Simulation summary

formula, space group, system, theory, remark, result, experiment
Pd-In-Ga compound Pd2In3Ga, #224, -, GGA-PBEsol, doubtful, density of states within about 0.4 eV of the Fermi level 0.338 states/eV per atom, -
Ca4Zn2Al, R-3m, -, PET-OMat-S (machine-learned potential), -, volume 28.5 Å³/atom, -
Mn-V-Rh compound MnVRh2, #123, superlattice with 1/1 periodicity, MACE-MPA-0 (machine-learned potential), not the ground state, elastic constant C44 88.43 GPa; Poisson's ratio (Hill average) 0.330; longitudinal speed of sound in a polycrystal 5.150 km/s; transverse speed of sound in a polycrystal 2.596 km/s; elastic Debye temperature 358.1 K, -
HgCd2Se2Te, #44, -, TPSSh, -, calculated band gap 0.62 eV, -
AuIn2Sn2Sb (gold indium tin antimonide), #10, superlattice with 1/1 periodicity, HSE06, -, calculated band gap 0.00 eV, -
wurtzite-derived Mg2PN3, -, -, PBEsol+D3(BJ), -, calculated band gap 3.69 eV, "band gap 5.0 eV (powder, diffuse reflectance)"
AgAuGeO2, C2/c, -, WC, -, hole mass (harmonic mean over directions) 0.495 m_e, -
Zr2Hf2C3S, #65, superlattice with 1/1 periodicity, GGA-PBEsol, -, density of states within about 0.4 eV of the Fermi level 0.267 states/eV per atom, -
EuZnGe, P63/mmc, -, r²SCAN, -, energy of formation -0.69 eV/atom, -
TiNiPt2Al2, Amm2, -, r²SCAN, -, calculated band gap 0.00 eV, -
Mg-Ru-Ag compound Mg2RuAg, #123, -, rev-vdW-DF2, -, density of states within about 0.4 eV of the Fermi level 0.548 states/eV per atom, -
Hf-Zn-Sn compound Hf4ZnSn, #129, superlattice with 2/2 periodicity, vdW-DF3-opt1, -, volume 20.4 Å³/atom, -